Calculated properties

compound & space group & case & method & result & observed \\
\hline
B2 AlNi & - & - & GAM & cell volume per atom 12.0 Å^3/atom & volume 11.96 Å³/atom (diffraction) \\
Ba2PdGe & R3m & (11-20) surface, 4.5 Å film & WC & near-Fermi-level density of states (DOS, window half-width ≈ 0.2 eV) 1.024 states/eV per atom & - \\
CuIr₂Ta & I4/mmm & (100) facet, 5.9 Å thick layer & rev-vdW-DF2 & electron work function 5.14 eV & - \\
Rh₃V₂ & Immm & (110) facet, 8.6 Å thick layer & r2SCAN+SOC & γ_surf 2.31 J/m² & - \\
BiIrP & P2₁/c & (110) facet, 8.6 Å thick layer & PBEsol & electron work function 4.24 eV & - \\
La₆NSe₃S₂ & C2/m & (010) facet, 12.3 Å thick layer & BEEF-vdW & near-Fermi-level density of states (DOS, window half-width ≈ 0.2 eV) 0.669 states/eV per atom & - \\
Pt₃VS₃Se₅ & Cm & - & r2SCAN & near-Fermi-level density of states (DOS, window half-width ≈ 0.4 eV) 0.278 states/eV per atom; DOS spin polarization near E_F 52.77 %; largest local spin magnetic moment μ_spin 1.403 μ_B & - \\
Rb₂HOCl & P2₁/m & (010) facet, 8.8 Å thick layer & HSE06 & γ_surf 0.19 J/m² & - \\
RbAgHgSe2 & C2/m & Cd substituting for Ag, 1 in 6 & r2SCAN+rVV10 & substitution energy -0.25 eV & - \\
Ti5Te4 & I4/m & - & HSE12 & near-Fermi-level density of states (DOS, window half-width ≈ 0.4 eV) 0.524 states/eV per atom & - \\
D022 TiAl3 & I4/mmm & Sb substituting for Al (site 1 of 2), 1 in 27 & BEEF-vdW & near-Fermi-level density of states (DOS, window half-width ≈ 0.4 eV) 0.405 states/eV per atom & - \\
Co₈Pt & I4/mmm & - & PBEsol+DMFT & largest screened d-shell local moment in the paramagnetic phase 0.753 μ_B; max. instantaneous d moment 1.620 μ_B; quasiparticle mass renormalisation 2.175 & - \\